Sc2AlN3 (space group Immm), at 5 GPa
functional: r2SCAN
volume: 10.3 Å³ per atom

CoIr3Sb4Se4 (space group R3)
functional: r2SCAN
formation energy: -0.47 eV per atom

Sb2SSe2 (space group No. 12)
functional: HSE06+D3(BJ)
calculated band gap: 0.97 eV
measured: Sb2SSe2 (alloy, Pnma): band gap = 1.25 eV (nanostructure, optical absorption)

Fe-Pd-Zn-Ag compound Fe4Pd6ZnAg (space group No. 139)
functional: PBEsol
bulk modulus: 179 GPa

NaHSe (space group No. 38)
functional: HSE06
remark: doubtful: it includes the strain energy of another functional's geometry
formation energy: -0.62 eV per atom
measured: NaHSe (phase not stated): formation enthalpy = -27.8 kcal/mol (298 K)

TlAsF6 (space group R-3)
functional: r2SCAN
lattice constant c: 7.525 Å
density: 5.386 g/cm³
mean distance to the nearest neighbour: 1.896 Å
measured: c = 7.59 Å (powder XRD)

vanadium tungsten carbide V5WC3 (space group No. 156)
functional: PBEsol
lowest optical phonon at the zone centre (negative if imaginary): 72.61 cm⁻¹
resistivity from phonons at 300 K (in the basal plane): 25.93 μΩ cm
resistivity from phonons at 300 K (along c): 19.30 μΩ cm
electron-phonon coupling constant λ: 0.250
electrons' mean free path at 300 K: 7.724 nm

Hf4ZnGaN2 (space group P-6m2)
functional: SOGGA11
volume: 15.9 Å³ per atom

Fr2MoOI5 (space group I4mm), -1.5% uniaxial strain along [110]
functional: LAK
remark: not the ground state
magnetic moment: 0.11 μB per atom

Ta-Rh-Pt-Pd compound TaRhPtPd (space group No. 119)
functional: PBEsol
volume: 14.9 Å³ per atom

HfSSe (space group No. 11)
functional: LDA
calculated band gap: 0.57 eV

cobalt manganese nickel boride Co2MnNiB2 (space group No. 42)
functional: r2SCAN
magnetic moment: 1.08 μB per atom

aluminum antimonide AlSb (space group No. 216), +2.4% (110) biaxial strain
functional: LDA
volume: 29.4 Å³ per atom
measured: unstrained AlSb (F-43m): volume = 28.86 Å³/atom (diffraction)

ordered Ga1.5Al1.5P2Bi (space group No. 25)
functional: PET-MAD-S 1.6 (machine-learned potential)
formation energy: -0.35 eV per atom

ScInGaN3 (space group P3m1), at 3 GPa
functional: GW (G0W0 from HSE06)
calculated band gap: 2.98 eV

RbScGeCl6 (space group P312)
functional: LDA
volume: 28.5 Å³ per atom

potassium platinum oxide K2PtO2 (space group No. 36)
functional: r2SCAN
volume: 16.7 Å³ per atom

PbMgCd2Zn2Se6 (space group Cm)
functional: HSE06
volume: 27.1 Å³ per atom

ordered YAgZn0.5Hg0.5Ga2 (space group No. 21)
functional: HSE06
volume: 19.8 Å³ per atom

ordered Zr0.5Ti0.5Se2 (space group No. 10)
functional: r2SCAN+rVV10
remark: without LO-TO splitting
highest zone-center phonon: 287 cm⁻¹

Ir-Zn-Al compound Ir2ZnAl (space group No. 123)
functional: HSE03
elastic constant C13: 164.0 GPa
elastic constant C33: 364.0 GPa
elastic constant C44: 138.0 GPa
Poisson's ratio (Hill average): 0.275
longitudinal speed of sound in a polycrystal: 5.238 km/s
transverse speed of sound in a polycrystal: 2.919 km/s

Au-Ni-Sn compound AuNi2Sn (space group No. 123)
functional: PET-OMat-S (machine-learned potential)
shear modulus (Hill average): 42.29 GPa
Young's modulus (Hill average): 115.6 GPa
elastic constant C11: 209.5 GPa
elastic constant C12: 94.90 GPa
elastic constant C13: 131.2 GPa
elastic constant C33: 171.2 GPa

AlCoRhNi (space group Pmmm)
functional: r2SCAN
remark: doubtful
highest zone-centre vibration of the computed cell: 362.9 cm⁻¹

W-Mo-Ir-Pt compound WMoIrPt (space group No. 47)
functional: PBEsol
density of states within about 0.2 eV of the Fermi level: 0.605 states/eV per atom
mean Fermi velocity: 4.873 10⁵ m/s
shear modulus (Hill average): 193.7 GPa
Young's modulus (Hill average): 487.4 GPa
Drude plasma energy (mean over directions): 6.241 eV
resistivity times mean free path, ρλ (mean over directions): 9.055 10⁻¹⁶ Ω m²